ZrS2 (zirconium disulfide) (space group Pa-3) by r2SCAN -> calculated band gap E_g 0.45 eV; vs expt.: ZrS2 (phase not stated): band gap 1.68 eV (single crystal, 298 K, indirect, E perpendicular to c, optical transmission)
ordered MoSe1.25Te0.75 (space group Pm), under biaxial strain of -0.5% in the (001) plane by PBE+D3(BJ) -> energy relative to the unstrained structure 0.640 meV per atom, average of the two in-plane principal stresses (tension taken as positive) -0.963 GPa
Pb2ScNbO6 (space group Pmm2), on the lattice of Ca2ScNbO6 by PBEsol -> mean nearest-neighbour distance 2.024 angstrom, mean bond length between the Pb site and its 6 nearest neighbours 2.592 angstrom
Ca2NF (calcium nitride fluoride) (space group P-3m1) by PET-MAD-S 1.6+D3(BJ) (machine-learned potential) -> arithmetic mean of the Voigt and Reuss shear moduli 33.76 GPa, VRH-averaged elastic modulus E 87.87 GPa, elastic stiffness coefficient c11 149.9 GPa, elastic stiffness coefficient c12 49.06 GPa, elastic stiffness coefficient c13 19.96 GPa, elastic stiffness coefficient c33 186.0 GPa
ordered Cd0.5Hg0.5Te (space group P3m1), -3% [11-20] uniaxial strain, lateral dimensions fixed by Stillinger-Weber (force field) -> energy relative to the unstrained structure 6.509 meV per atom, longitudinal stress in uniaxial tension (+) or compression (−) -2.093 GPa
ordered Ga0.75Al0.25P (space group Cm), under biaxial strain of -1% in the (010) plane by HSE06@PBE -> calculated direct gap E_g,dir 2.547 eV
RuVCN (space group P3m1), with the lattice vectors of RuMoCN by r2SCAN -> mean nearest-neighbour distance 2.059 angstrom, mean bond length between the V site and its 6 nearest neighbours 2.125 angstrom
ordered CoGe0.25Si0.75 (space group R3), under uniaxial strain of +1% in the [11-20] direction by PBEsol -> energy relative to the unstrained structure 0.946 meV per atom, longitudinal stress in uniaxial tension (+) or compression (−) 2.888 GPa
PbGeSi2O8 (space group P3m1) by PBE0 -> calculated direct gap E_g,dir 3.351 eV
InAlO3 (space group Pm-3m), at 9 GPa by r2SCAN -> density of states N(E) averaged over approximately E_F ± 0.2 eV 0.161 states/eV per atom
GeZrBi2Br2, freestanding sheet, with the lattice vectors of HfZrBi2Br2 by MS2 -> vacuum work function 4.24 eV
Ta3WS8 (space group Imm2) by r2SCAN+rVV10 -> density of states N(E) averaged over approximately E_F ± 0.4 eV 0.478 states/eV per atom
NaTaN2 (space group R-3m), under biaxial strain of +4.5% in the (0001) plane by PET-OMat-S+D3(BJ) (machine-learned potential) -> cell volume per atom 12.6 Å³/atom
SnCdS2 (space group P4mm) by MS2 (remark: doubtful) -> density of states N(E) averaged over approximately E_F ± 0.2 eV 0.087 states/eV per atom
MoNbTi2O8 (space group C2/m), at 2 GPa by LDA+U -> calculated band gap E_g 0.00 eV
monoclinic silver(II) oxide, under biaxial strain of +1.6% in the (001) plane by PBE -> maximum first-shell Ag–neighbour separation r_max 2.130 angstrom, out-of-plane strain ε_⊥ for the (001) orientation -1.436 %
ordered PbZr0.5Ti0.5O3 (space group Pmm2), under biaxial strain of -1.2% in the (010) plane by PBE -> cell volume per atom 14.1 Å³/atom
LaNbO3 (space group Pm-3m) by vdW-DF-cx -> calculated band gap E_g 0.00 eV
Mg14AgSb (space group P-6m2), under uniaxial strain of +2% in the [0001] direction by r2SCAN -> density of states N(E) averaged over approximately E_F ± 0.4 eV 0.349 states/eV per atom, energy relative to the unstrained structure 2.062 meV per atom, longitudinal stress in uniaxial tension (+) or compression (−) 1.560 GPa
HfSi5N8 (space group R-3m) by MACE-MPA-0 (machine-learned potential) -> lowest ω_opt(Γ) (< 0 if imaginary) 117.7 cm^-1
PbHfO3 (lead hafnate) (space group Amm2), +2.4% biaxial strain in (100), no Poisson relaxation by GLLB-SC -> direction-averaged hole mass m_h (harmonic mean) 0.754 m_e
Pb4SnS2Te3 (space group C2/m), +1% biaxial strain in (001), no Poisson relaxation by HSE06 -> calculated band gap E_g 0.44 eV
CoAuAg2 (space group Pmm2), with the lattice vectors of IrAuAg2 by LDA (remark: doubtful) -> mean Fermi velocity ⟨v_F⟩ 2.378 10⁵ m/s
Hg3SeTe2 (space group Imm2) by PBE -> compression modulus 36 GPa
rutile TiO2 (space group P42/mnm) by GFN1-xTB (tight binding) -> cell volume per atom 9.3 Å³/atom; vs expt.: volume 10.39 Å³/atom (300 K, diffraction)
defect chalcopyrite cadmium indium selenide (space group I-4), under biaxial strain of +1.2% in the (100) plane by PBE -> lattice parameter c 11.92 angstrom, density 5.111 g/cm3, mean nearest-neighbour distance 2.647 angstrom, minimum distance from In to its nearest neighbors 2.639 angstrom, maximum first-shell In–neighbour separation r_max 2.644 angstrom, out-of-plane strain ε_⊥ for the (100) orientation -1.340 %; vs expt.: unstrained CdIn2Se4 (β, I-4): a = 5.81, c = 11.62 Å, density 5.54 g/cm³
Cs4SnS4 (space group P-43m) by PET-MAD-S 1.6 (machine-learned potential) -> cell volume per atom 38.3 Å³/atom
In2O (space group Pn-3m) by optB88-vdW -> cell volume per atom 23.9 Å³/atom
ordered MgSe0.5Te0.5 (space group R3m) by r2SCAN -> compression modulus 42 GPa
Ta2Zr2C3Si (space group R3m) by revPBE -> density of states N(E) averaged over approximately E_F ± 0.2 eV 0.317 states/eV per atom
Ba3SrBi2 (space group Immm), -1.5% biaxial strain in the (010) plane by PBE -> unit-cell edge length a 5.236 angstrom, b lattice parameter 5.413 angstrom, lattice parameter c 18.72 angstrom, density 5.743 g/cm3, mean nearest-neighbour distance 3.579 angstrom, minimum distance from Ba to its nearest neighbors 3.548 angstrom
SnGeSi (space group Pm) by PBE -> unit-cell edge length a 5.973 angstrom, b lattice parameter 4.204 angstrom, lattice parameter c 12.64 angstrom, density 4.592 g/cm3, mean nearest-neighbour distance 2.500 angstrom, β (conventional cell) 90.13 °